## PdPtTe₄ in No. 29
r2SCAN results
volume: 24.6 Å³/atom

## Ti6In6P2N in C2/m
PBEsol results
volume: 18.5 Å³/atom

## LiNdSe2 in R-3m
SevenNet-0 (machine-learned potential) results
volume: 25.1 Å³/atom

## Ga2AlAs3 in C222
PBEsol results
volume: 22.8 Å³/atom

## Ti₅MoCo₄ in No. 123
EAM (force field) results
volume: 14.7 Å³/atom

## K₂VCl₃F in No. 71, FM
optB88-vdW results
volume: 22.9 Å³/atom

## TaSe₂ in No. 42, biaxially strained by +1% in the (010) plane
r2SCAN+D3(BJ) results
volume: 22.8 Å³/atom
measured: unstrained TaSe2 (P63/mmc): volume = 21.75 Å³/atom (diffraction)

## CoPtRh₃Al₃ in No. 99
PBEsol results
volume: 13.0 Å³/atom

## Nb₂WSi₃C₆ in No. 156
r2SCAN results
volume: 12.0 Å³/atom

## Sc₃VO₆ in No. 146
PBEsol results
volume: 11.1 Å³/atom

## ordered Sn₀.₅Si₁.₅O₃ in No. 146, ordered R3 structure with 46% unlike-atom pairs
r2SCAN+rVV10 results
volume: 12.7 Å³/atom

## ordered HfSnS₂.₅Se₁.₅ in No. 156
r2SCAN+D3(BJ) results
volume: 23.7 Å³/atom

## SrMg₄Ge₃ in No. 123
MACE-MPA-0 (machine-learned potential) results
volume: 22.9 Å³/atom

## ordered Hf₀.₅Ti₀.₅MoO₅ in No. 2, uniaxial [001] strain of +0.8%
SevenNet-l3i5 (machine-learned potential) results
volume: 16.6 Å³/atom

## W₃Co₂Al₃ in No. 189, biaxially strained by -2.4% in the (112̄0) plane
r2SCAN results
volume: 14.1 Å³/atom

## Co₆NiTa₂Si₂ in No. 156
MACE-MPA-0 (machine-learned potential) results
volume: 12.3 Å³/atom